Simulation summary

Compound, Space group, Case, Functional, Remark, V/N [Å³/atom], expt.
Cl1 F3 Pd1 Rb2, No. 38, -, r²SCAN, -, 22.4, -
ordered AlP0.25As0.75, No. 115, -, PET-OMAD-S (machine-learned potential), -, 22.2, -
Co1 Ir1 Nb1 Ru1, No. 47, -, HSE, -, 13.5, -
Co1 Nb2, No. 140, -, r²SCAN, -, 15.4, -
Ba1 N8 O1 Si6, No. 44, -2.4% biaxial strain parallel to (001), r2SCAN+rVV10+SOC, -, 11.4, -
Mg2RuCd, Imm2, -, r²SCAN, -, 17.2, -
Ir1 Rh1 Ta1 Zn1, No. 119, uniaxial strain ε = +1.5% along [001], LAK, -, 15.3, -
hcp Ni, P63/mmc, -, HSE, "doubtful: the run may have ended in a false, metastable or unconverged electronic or spin state", 11.8, Ni (Fm-3m): volume 10.94 Å³/atom (diffraction)
O8 Sc4 Ti1, No. 12, +0.75% biaxial strain parallel to (010), MACE-MPA-0 (machine-learned potential), -, 12.8, -
CaPdAl6, P4/mmm, -, HISS, -, 19.2, -
Co1 Cu1 P4 W2, No. 164, -, r²SCAN, -, 13.7, -
Se6 Si3 Sn2, No. 5, -, HSE, -, 24.3, -
Mn, R-3m, -, MS-B86bl, -, 10.4, Mn (I-43m): volume 12.20 Å³/atom (diffraction)
m-hafnium oxide, -, pressure: 2 GPa, PET-OMAD-S (machine-learned potential), -, 11.2, HfO2 (P21/c) at ambient pressure: volume 11.53 Å³/atom (diffraction)
Bi1 S3 Sc1, No. 161, uniaxial strain ε = +0.8% along [1-100], HSE, -, 24.0, -
aluminum monotelluride, No. 225, uniaxial strain ε = -1.5% along [001], r²SCAN, -, 24.7, -